First-principles data

Calculations on Sr5PbS6 in P-31m with DFT-LDA yield a volume of 26.3 Å³ per atom.
With PET-OMat-S (machine-learned potential), we obtain for Cu2ZnSnSe2Te2 in P1 (P1 order with 67% unlike pairs) a volume of 26.5 Å³ per atom.
Calculations on Pd2PtAl2 in C2 with PET-OMat-S (machine-learned potential) yield a volume of 15.6 Å³ per atom.
With MACE-MPA-0 (machine-learned potential), we obtain for NbWCo8 in P4/m a volume of 11.8 Å³ per atom.
With PET-OMat-S (machine-learned potential), we obtain for D019 Fe3Ge in P63/mmc (uniaxial [0001] strain of +1.2%) a volume of 12.0 Å³ per atom. Experimentally, unstrained Fe3Ge (P63/mmc) has a volume of 12.21 Å³/atom (diffraction).
Calculations on HfRuRhIn in P-43m with PET-OMAD-S (machine-learned potential) yield a volume of 16.2 Å³ per atom.
With r²SCAN, we obtain for TiAl2 in Cmmm (at 1.5 GPa) a volume of 15.5 Å³ per atom. Experiment gives TiAl2 (Cmmm) at ambient pressure a volume of 16.09 Å³/atom (diffraction).
Calculations on NiZr4N5 in I4/m with r²SCAN yield a volume of 11.7 Å³ per atom.
With GGA-PBEsol, we obtain for KNiO6I in P312 (uniaxial [0001] strain of -1.2%) a volume of 14.2 Å³ per atom.
With PET-OMat-S (machine-learned potential), we obtain for La4NiPdN4 in Cmmm (+1.2% (001) biaxial strain) a volume of 17.9 Å³ per atom.
With r²SCAN+D3(BJ)-ATM, we obtain for C18Br6 in Fdd2 (at 3 GPa) a volume of 16.6 Å³ per atom. In the lab, C18Br6 (Fdd2) at ambient pressure shows a volume of 19.28 Å³/atom (150 K, diffraction).
Calculations on Fe7Co5PtNi in P4mm (at 20 GPa) with EAM (force field) yield a volume of 10.5 Å³ per atom.
With HSE06+D3, we obtain for MgV2O2F8 in C2/m (-1% (001) biaxial strain) a volume of 14.1 Å³ per atom.
With DFT-LDA, we obtain for CuInI4 in C2/m (at 8 GPa) a volume of 25.8 Å³ per atom.
Calculations on Lu4Pd5In in P4/mmm with r²SCAN+SOC yield a volume of 19.4 Å³ per atom.
Calculations on CrV2WN4 in P-6m2 with PET-OMat-S (machine-learned potential) yield a volume of 9.0 Å³ per atom.
With LAK, we obtain for VPO5 in P4/nmm (started as P4/nmm) a volume of 11.5 Å³ per atom. Experimentally, VPO5 (Pnma) has a volume of 11.87 Å³/atom (diffraction).
Calculations on NS3F in Pc with r²SCAN+D3(BJ) yield a volume of 19.5 Å³ per atom.
With r²SCAN, we obtain for KYFeCl6 in P312 a volume of 29.0 Å³ per atom.
With GFN1-xTB (tight binding), we obtain for PdAg6 in R-3m (at 10 GPa) a volume of 17.3 Å³ per atom.
With GGA-PBEsol, we obtain for wurtzstannite copper zinc tin sulfide (+2.4% (010) biaxial strain) a volume of 20.0 Å³ per atom. In the lab, unstrained Cu2ZnSnS4 (I-4) shows a volume of 20.02 Å³/atom (293 K, diffraction).
With MACE-MPA-0 (machine-learned potential), we obtain for HfSc2Pt2Ag3 in Amm2 a volume of 19.4 Å³ per atom.
Calculations on HfTa5C3Ge3 in P3m1 with r²SCAN yield a volume of 17.2 Å³ per atom.
Calculations on cubic barium silicide (-1.5% (001) biaxial strain) with SevenNet-0 (machine-learned potential) yield a volume of 25.7 Å³ per atom. Measurements on unstrained BaSi2 (P-3m1) find a volume of 25.20 Å³/atom (diffraction).
Calculations on CsCl-type lanthanum monoantimonide with r²SCAN yield a volume of 31.3 Å³ per atom. Experiment gives LaSb (Fm-3m) a volume of 34.35 Å³/atom (diffraction).
Calculations on Ag2InSbSe4 in F222 with GGA-PBEsol yield a volume of 22.2 Å³ per atom.
Calculations on elemental chlorine in Pbca (at 2 GPa) with HSE06+D3 yield a volume of 25.6 Å³ per atom. When Cl (Cmce) at ambient pressure is measured, the volume is 28.86 Å³/atom (113 K, diffraction).
With SevenNet-l3i5 (machine-learned potential), we obtain for TlPbGeO3F in P-6m2 a volume of 20.9 Å³ per atom.
Calculations on NbRuFeIn in F-43m (+1.5% biaxial strain in the (001) plane) with MACE-MPA-0 (machine-learned potential) yield a volume of 15.9 Å³ per atom.
With rigid-ion Morse (force field), we obtain for MgZn2O3 in P-3m1 (+0.8% (0001) biaxial strain) a volume of 9.3 Å³ per atom.
Calculations on C13H6F3I2N in P212121 (at 6 GPa) with PET-OMAD-S+D3(BJ) (machine-learned potential) yield a volume of 10.3 Å³ per atom. When C13H6F3I2N (P212121) at ambient pressure is measured, the volume is 13.91 Å³/atom (120 K, diffraction).
With SOGGA, we obtain for Cd2Zn3Se3Te2 in R3m (at 1 GPa) a volume of 26.1 Å³ per atom.